Calculated properties

lithium aluminum selenide (space group No. 122), (110) slab, 4.1 Å film
functional: LAK
calculated E$_{gap}$: 3.77 eV
experiment: bulk LiAlSe2 (Pna21): band gap = 3.6 eV (powder, optical band gap)